First-principles data

Within r2SCAN+D3(BJ), CdO$_4$Sn$_3$ (space group Pmm2, No. 25) (at 6 GPa) (remark: doubtful) is found to have a DOS within ~0.2 eV of E$_F$ of 0.089 states/eV per atom. IPPt$_8$ (space group P$\bar{4}$, No. 81) was studied in r2SCAN, where its DOS within ~0.2 eV of E$_F$ equals 0.405 states/eV per atom. Within r2SCAN, tetragonal zirconium trialuminide (biaxially strained by +1.5% in the (001) plane) is found to have a DOS within ~0.2 eV of E$_F$ of 0.264 states/eV per atom, a total energy per atom referenced to zero strain of 6.416 meV atom⁻¹ and an average in-plane stress (σ$_{xx}$ + σ$_{yy}$)/2 (tensile > 0) of 3.787 GPa. Within rev-vdW-DF2, CuPbZr (space group P6$_3$/mmc, No. 194) (+2.4% biaxial strain in (0001), no Poisson relaxation) is found to have a DOS within ~0.2 eV of E$_F$ of 0.426 states/eV per atom. Within PBEsol, RuCoSi2 (space group P21) (-3% biaxial strain in the (001) plane, other dimensions held) (remark: doubtful: the average over energy may be far from the value at the Fermi level itself, and can even change the other way) is found to have a DOS within ~0.2 eV of E$_F$ of 0.711 states/eV per atom. ZrSi4Ge5 (space group Imm2) was studied in PBEsol, where its DOS within ~0.2 eV of E$_F$ equals 0.277 states/eV per atom. PtS$_4$Ta (space group P2/m, No. 10) was studied in optB88-vdW, where its DOS within ~0.2 eV of E$_F$ equals 0.563 states/eV per atom. Within r2SCAN, Cd3SbAs (space group Cmme) is found to have a DOS within ~0.2 eV of E$_F$ of 0.226 states/eV per atom. BiNi$_3$Si$_5$ (space group P3m1, No. 156) was studied in PBEsol, where its DOS within ~0.2 eV of E$_F$ equals 0.258 states/eV per atom. Within PBE, NbO$_4$V (space group Cmmm, No. 65) (at 4 GPa) is found to have a DOS within ~0.2 eV of E$_F$ of 0.561 states/eV per atom and a spin polarization P close to the Fermi level of 83.75 %. L12 Fe$_3$Ge (-1.5% [110] uniaxial strain) was studied in PBE, where its DOS within ~0.2 eV of E$_F$ equals 0.715 states/eV per atom, its mean Fermi velocity ⟨v$_F$⟩ equals 2.451 10⁵ m/s, its spin polarization P close to the Fermi level equals -63.03 % and its largest local magnetic moment (spin contribution) equals 2.155 μ_B. Experiment gives unstrained Fe3Ge (Pm-3m) an ordered moment of 2.2 μB (for Fe, magnetization and Mossbauer spectroscopy). Ag$_3$Ga$_4$ (space group Amm2, No. 38) was studied in PBEsol, where its DOS within ~0.2 eV of E$_F$ equals 0.321 states/eV per atom. AgBiGe2P4 (space group I-4) was studied in r2SCAN, where its DOS within ~0.2 eV of E$_F$ equals 0.102 states/eV per atom. Within PBE, Mn2STe (space group P-6m2) (+2.4% shear strain between [11-20] and [0001]) (remark: doubtful) is found to have a DOS within ~0.2 eV of E$_F$ of 0.137 states/eV per atom. Within PBEsol, ordered Zr$_{0.5}$Ti$_{0.5}$Sn (space group Pmn2$_1$, No. 31) (biaxially strained by -1.5% in the (010) plane) (remark: doubtful) is found to have a DOS within ~0.2 eV of E$_F$ of 0.381 states/eV per atom. Within PBEsol, silver ferrite (space group R$\bar{3}$m, No. 166) (+1.5% [1$\bar{1}$00] uniaxial strain) is found to have a DOS within ~0.2 eV of E$_F$ of 0.822 states/eV per atom, a mean Fermi velocity ⟨v$_F$⟩ of 1.235 10⁵ m/s, a spin polarization P close to the Fermi level of -89.36 %, a largest local magnetic moment (spin contribution) of 1.042 μ_B, a total energy per atom referenced to zero strain of 0.405 meV atom⁻¹ and a σ (uniaxial, tension positive) of 1.472 GPa.